r2SCAN+U+rVV10 run on Cl₆CsMn₂Rb (space group #194) finished: cell volume per atom = 26.7 Å³/atom
r2SCAN+rVV10 run on AsNbO₄ (space group #2) finished: cell volume per atom = 13.6 Å³/atom
r²SCAN run on RhSbSe (space group #198) finished: cell volume per atom = 20.1 Å³/atom
r2SCAN+rVV10 run on SSn₃ (space group #25) finished: cell volume per atom = 26.5 Å³/atom
r²SCAN run on AgAl₂Au₆ (space group #38) finished: cell volume per atom = 18.3 Å³/atom
r²SCAN run on AsBaPRh₂ (space group #107) finished: cell volume per atom = 20.6 Å³/atom
r²SCAN run on Zn16Al13 (space group I-43m) finished: cell volume per atom = 15.8 Å³/atom
r²SCAN run on Ag4Zn3 (space group P6/mmm) finished: cell volume per atom = 16.1 Å³/atom
r2SCAN+rVV10 run on La5Al2Te2 (space group Cmce) finished: cell volume per atom = 32.0 Å³/atom
r2SCAN+rVV10 run on As₃CsNa (space group #69) finished: cell volume per atom = 31.3 Å³/atom
r²SCAN run on beta-AlAu₂ finished: cell volume per atom = 16.4 Å³/atom
r2SCAN+rVV10 run on C₅H₃ClCuN₂O₂ (space group #7) finished: cell volume per atom = 11.7 Å³/atom
r²SCAN run on Au₃InPd₁₂ (space group #123) finished: cell volume per atom = 15.6 Å³/atom
r²SCAN run on Zr2Ni3Sn2 (space group R3m) finished: cell volume per atom = 17.0 Å³/atom
r²SCAN run on CInZr₃ (space group #63) finished: cell volume per atom = 19.2 Å³/atom
r²SCAN run on YCo2GeSi (space group I4mm) finished: cell volume per atom = 15.0 Å³/atom
r²SCAN run on B₂GeNi₅ (space group #140) finished: cell volume per atom = 9.7 Å³/atom
r²SCAN run on Ag₂H₆Rb₂Sr (space group #166) finished: cell volume per atom = 19.4 Å³/atom
r²SCAN run on YAl2B28 (space group P1) finished: cell volume per atom = 8.0 Å³/atom
r²SCAN run on Rb2Ca2O3 (space group P21/c) finished: cell volume per atom = 20.7 Å³/atom
r2SCAN+rVV10 run on Cs4OF (space group C2/m) finished: cell volume per atom = 44.8 Å³/atom
r2SCAN+rVV10 run on Cs2CeI6 (space group Fm-3m) finished: cell volume per atom = 45.8 Å³/atom
r2SCAN+rVV10 run on AuGaSr₄ (space group #123) finished: cell volume per atom = 36.1 Å³/atom
r2SCAN+rVV10 run on CsK3Ag2As2 (space group Pm) finished: cell volume per atom = 30.8 Å³/atom
r2SCAN+rVV10 run on C₁₀H₁₂O₃ (space group #4) finished: cell volume per atom = 8.4 Å³/atom
r2SCAN+rVV10 run on CsTlTiSe3 (space group C2/m) finished: cell volume per atom = 34.1 Å³/atom
r²SCAN run on InSi₂Y₆ (space group #71) finished: cell volume per atom = 26.6 Å³/atom
r²SCAN run on B₆Hf₂V (space group #191) finished: cell volume per atom = 9.3 Å³/atom
r2SCAN+rVV10 run on vanadium ditelluride (VTe₂) (space group #160) finished: cell volume per atom = 26.1 Å³/atom [lab value: VTe2 (C2/m): volume = 24.47 Å³/atom (diffraction)]
r2SCAN+rVV10 run on Pt₃STe₄Y₈ (space group #166) finished: cell volume per atom = 26.5 Å³/atom
r²SCAN run on RbAu(IO3)4 (space group C2) finished: cell volume per atom = 16.7 Å³/atom [lab value: volume = 16.34 Å³/atom (293 K, diffraction)]
r2SCAN+rVV10 run on BiGeRbS₄ (space group #14) finished: cell volume per atom = 26.9 Å³/atom [lab value: volume = 27.41 Å³/atom (153 K, diffraction)]